First-principles data

formula, symmetry, system, method, remark, result, expt.
CaHf15O31, "P1, no. 1", V(O)^{0} defect, DFT-r2SCAN, -, total magnetic moment difference (cell with one vacancy minus perfect cell) 0.00 μB, -
Rb2SiAs2, "Ibam, no. 72", (010) surface plane, DFT-r2SCAN, -, E_vac − E_VBM 2.30 eV, -
V12NiGa3, Pmmm, -, DFT-r2SCAN, -, mass per unit volume 6.87 g cm⁻³; decomposition energy ΔE_d (compound minus competing phases) 34 meV/atom; E_coh 4.54 eV/atom; DOS at E_F 1.08 per eV per atom, -
TbMnO4, I41/amd, -, r2SCAN+U, -, shear modulus 51 GPa; Young modulus 137 GPa, -
Cu2Hg3S4, P21/c, -, DFT-r2SCAN, -, ΔE_f -0.18 eV/atom, -
Gd7Ni8SbO16, "C2/m, no. 12", -, DFT-HSE06, -, ΔE_f -2.26 eV/atom, -
Hg24Cd7TiSe32, "Cm, no. 8", -, r2SCAN+rVV10, -, bulk modulus 50 GPa, -
Ca2MgMoO6, "P2_1/c, no. 14", -, DFT-r2SCAN, -, shear modulus 86 GPa; Young modulus 215 GPa, -
monoclinic LaCu6, -, -, DFT-r2SCAN, -, volume 14.9 A^3/atom, volume = 15.26 Å³/atom (diffraction)
Ni2Rh3, "C2/m, no. 12", -, DFT-r2SCAN, -, maximum local moment m_max 0.95 μB; magnetic polarization J 0.62 T; abs((N_↑ − N_↓)/(N_↑ + N_↓)) at E_F 12 %; energy by which FM order is favored over the best competing order 14 meV per magnetic atom, -
SrPr4Sn15, "P4/mmm, no. 123", B(i) defect, DFT-r2SCAN, 4f moments left out, binding energy of a single interstitial B atom -1.78 eV; relaxation volume Ω_rel of an interstitial boron atom 12.0 Å3; change in total cell magnetisation on addition of one boron atom 0.00 μB, -
Ga2SbSe, "P4/mmm, no. 123", -, r2SCAN+rVV10, -, mass per unit volume 6.48 g cm⁻³; decomposition energy ΔE_d (compound minus competing phases) 233 meV/atom; E_coh 3.10 eV/atom; DOS at E_F 0.31 per eV per atom, -
ZrTi2S, Cmcm, (130) surface, DFT-r2SCAN, -, energy of hydrogen adsorption with the regularized-restored SCAN (r²SCAN) functional -1.30 eV; r²SCAN adsorption energy of OH -2.633 eV; E_ads(H) − E_ads(OH) (r²SCAN) 1.33 eV, -
Co2Ge, "Pnma, no. 62", -, DFT-r2SCAN, -, shear modulus 86 GPa; Young modulus 225 GPa, -
Zr8C4O3, C2/m, interstitial Cl, DFT-r2SCAN, "with one O atom pushed out of its site, with the framework broken", binding energy of a single interstitial Cl atom 0.25 eV, -
Na2Ba6Nb2O9(PO4)2, "P-3m1, no. 164", -, DFT-r2SCAN, -, volume 14.8 A^3/atom, volume = 14.69 Å³/atom (diffraction)
Zr5Ga2C3, R-3m, -, r2SCAN+rVV10, -, mass per unit volume 6.50 g cm⁻³; decomposition energy ΔE_d (compound minus competing phases) 19 meV/atom; E_coh 6.81 eV/atom; DOS at E_F 0.26 per eV per atom, -
Mg4Ni, "I4/m, no. 87", H(i) defect, DFT-r2SCAN, -, binding energy of a single interstitial H atom 0.22 eV; relaxation volume Ω_rel of an interstitial hydrogen atom 2.3 Å3; change in total cell magnetisation on addition of one hydrogen atom 0.00 μB, -
Mn4Co5Ga, "P4/mmm, no. 123", (101) surface plane, DFT-r2SCAN, -, work function 3.91 eV, -
AuHf8Ti15O48, "Cm, no. 8", -, DFT-r2SCAN, -, volume 11.6 A^3/atom, -
PdGe64, "R-3m, no. 166", Na(i) defect, a hydrogen-like model (on r2SCAN's band mass), a hydrogen-like estimate, "donor transition level below the conduction band minimum 0.00 eV; deepest defect transition level, from the nearer of the VBM and CBM 0.00 eV", -
InSnSb, "P3m1, no. 156", Ag(i) defect, r2SCAN+rVV10, -, binding energy of a single interstitial Ag atom -0.64 eV; relaxation volume Ω_rel of an interstitial silver atom 20.0 Å3; change in total cell magnetisation on addition of one silver atom 0.00 μB, -
MgZn4Te5, P3m1, -, DFT-HSE06, -, calculated E_g^dir 2.29 eV, -
α-Ti, "P6_3/mmc, no. 194", -, DFT-r2SCAN, -, volume 17.3 A^3/atom, volume = 17.66 Å³/atom (diffraction)
La2GdO3, "P-3m1, no. 164", (0001) surface plane, DFT-r2SCAN, -, surface energy γ 0.98 J m-2, -
Hf4ZrN4, C2/m, -, DFT-r2SCAN, -, ΔE_f -1.70 eV/atom, -
TiBe16Ge7Si8P32, "I-4, no. 82", -, r2SCANh, -, volume 17.1 A^3/atom, -
Zr4O, R-3, (10-11) surface, DFT-PBEsol, -, surface energy γ 2.03 J m-2, -
CF-type CaAl2O4, -, -, "r2SCAN (on a learned potential's structures, which DFT didn't relax again where its forces were small, with any size correction from that potential's own relaxations)", -, hydrogen interstitial migration energy for three-dimensional diffusion 1.254 eV, -
BaGa4O7, "C2/c, no. 15", -, DFT-r2SCAN, -, net magnetic moment μ 0.00 μB/atom, -
Fe-langasite Sr3Fe3TaSi2O14, -, -, DFT-HSE06, -, volume 13.5 A^3/atom, -
InAlN2, Pmc21, -, DFT-HSE06, -, calculated band gap 2.51 eV, "Al0.5In0.5N (alloy, wurtzite, P63mc): optical gap = 2.56 eV (film, sputtered on sapphire, degenerate n-type 10^20-10^21 cm-3, Burstein-Moss shifted)"